Computed values

## W2InScO8 [P-3m1, #164], under 4 GPa
CAM-B3LYP results
calculated direct gap Eg,dir: 6.756 eV

## WF3 [C2/m, #12], under biaxial strain of +2.4% in the (001) plane, other dimensions fixed
HSE06 hybrid DFT results
calculated direct gap Eg,dir: 1.109 eV

## ZnCdSn3O8 [Cm]
HSE06 hybrid DFT results
remark: doubtful: the cell and its end members may not have kept one structure
Cd2Sn3O8–Zn2Sn3O8 mixing energy (C2/m endmembers as reference): 8.289 meV atom⁻¹

## Mo4TaN5 [Amm2, #38]
GGA-PBEsol results
remark: without LO-TO splitting
highest Γ-point phonon frequency: 611 cm^-1

## CuAu-type InCuSe2
r2SCAN meta-GGA results
remark: without LO-TO splitting
highest Γ-point phonon frequency: 208 cm^-1
lab value: InCuSe2 (I-42d): highest zone-centre phonon 212 cm⁻¹ (unpolarised far-infrared reflectivity)

## Y2CdO4 [Cmcm, #63]
r2SCAN meta-GGA results
lowest zone-centre optic mode frequency (negative when imaginary): -46.31 cm^-1
mean high-frequency relative permittivity: 4.317
polarization-averaged long-wavelength refractive index: 2.078

## vacancy-ordered double perovskite PtCs2Cl6, under 3 GPa
PET-OMat-S (machine-learned potential) results
orientation-averaged phonon thermal conductivity at 300 K: 1.246 W m-1 K-1
direction-averaged lattice contribution to the thermal conductivity at 300 K with every element isotopically pure: 1.264 W m-1 K-1

## In3Ga3P5Bi [Cm, #8]
GGA-PBEsol results
mean atomic volume: 24.4 Å³/atom

## ordered Ga1.5Al1.5PBi2 [P3m1, #156]
GGA-PBEsol results
bulk modulus B0: 50 GPa

## SnNi2V [Fm-3m, #225], constrained to the NbNi2Sn lattice
PBEsol+SOC results
DOS within ~0.2 eV of EF: 1.411 states/eV per atom
largest atomic spin magnetic moment: 0.997 μB
largest magnitude of the atomic orbital moment μL: 0.006 μB

## RaSrMgMoO6 [F-43m]
r2SCAN meta-GGA results
calculated band-gap energy: 2.49 eV

## K2Li4LaAcAs4 [C2/m]
r²SCAN+SOC results
remark: doubtful: it includes the strain energy of another functional's geometry
E_f: -1.09 eV atom⁻¹

## SrO2 [C2/c, #15], under 10 GPa
SCAN+rVV10 results
calculated band-gap energy: 3.39 eV

## Li2ThPbSe4 [P2/m]
optB88-vdW results
calculated direct gap Eg,dir: 1.590 eV

## IrKSe2 [R-3m, #166]
PET-OMat-S+D3(BJ) (machine-learned potential) results
bulk modulus B0: 63 GPa

## SiO2 [P6_322, #182]
GGA-PBEsol results
remark: without LO-TO splitting
highest Γ-point phonon frequency: 1242 cm^-1
lab value: SiO2 (rutile (stishovite), P42/mnm): highest zone-centre phonon 967 cm⁻¹ (Raman scattering)

## TiSi2C3 [Imm2, #44]
r2SCAN meta-GGA results
a: 3.140 Å
lattice constant b: 9.579 Å
lattice parameter c: 4.488 Å
volumetric mass density: 3.446 g/cc
mean nearest-neighbour distance: 1.912 Å

## Ge3Te4 [R-3m, #166], constrained to the Sn3Te4 lattice
N12 results
calculated band-gap energy: 0.00 eV

## ordered Rb0.5Na0.5Mg0.25Zn0.75As [Fmm2, #42], under 1.5 GPa
r2SCAN meta-GGA results
lowest zone-centre optic mode frequency (negative when imaginary): 74.25 cm^-1

## SnSi3 [Cmcm]
LAK results
DOS within ~0.2 eV of EF: 0.087 states/eV per atom

## Mg2Er [I41/amd]
r²SCAN+SOC results
total magnetic moment per atom: 0.93 μB per atom

## SbTe2Se3 [Pm, #6]
r²SCAN-L results
mean atomic volume: 28.9 Å³/atom

## InScLiCa [F-43m, #216]
GGA-PBEsol results
E_f: -0.25 eV atom⁻¹

## Nb4Ta3 [I4/mmm, #139], +0.75% equibiaxial strain in (110)
GGA-PBEsol results
mean atomic volume: 17.7 Å³/atom

## AlCo3Zr2 [R-3m, #166]
PBEsol+DMFT results
calculated band-gap energy: 0.00 eV

## Hg2CdSTe2 [Cm]
GGA-PBEsol results
bulk modulus B0: 46 GPa

## ordered ZrS0.5Se0.5Te [P3m1, #156]
HSE06+D3(BJ) results
bulk modulus B0: 39 GPa

## CdCu2GeSe2Te2 [Fmm2, #42]
GGA-PBEsol results
bulk modulus B0: 59 GPa

## ordered HgS0.25Se0.25Te0.5 [I-42m, #121]
PBEsol0+SOC results
calculated direct gap Eg,dir: 0.586 eV

## SrBO3 [P1]
SCAN+rVV10 results
E_f: -2.69 eV atom⁻¹

## InAlTe3 [P21/m]
r²SCAN+D3(BJ) results
remark: without LO-TO splitting
highest Γ-point phonon frequency: 398 cm^-1

## ordered PdSi0.5Ge0.5S4 [P-1, #2]
RPA@r²SCAN results
PdSiS4–PdGeS4 mixing energy (C2/m endmembers as reference): -2.973 meV atom⁻¹